We ran r2SCAN on C$_4$GeS$_2$SiTi$_8$ in Imm2, no. 44 and found that its V/N is 13 Å3/atom.
When Li$_2$RbSeTeTl in Pm, no. 6 (+3% biaxial strain parallel to (001)) is calculated with PBEsol, the V/N is 29 Å3/atom.
We ran r2SCAN on defect chalcopyrite CdAl2Se4 in I-4 (+1.6% biaxial strain in the (001) plane) and found that its calculated band-gap energy is 2.5 eV. Experimentally, unstrained CdAl2Se4 (I-4) has a band gap of 3.08 eV (13 K, optical energy gap).
When AuCu$_3$Sn$_6$ in R$\bar{3}$m, no. 166 (-1% [0001] uniaxial strain) is calculated with HSE06, the calculated band-gap energy is 0.0 eV.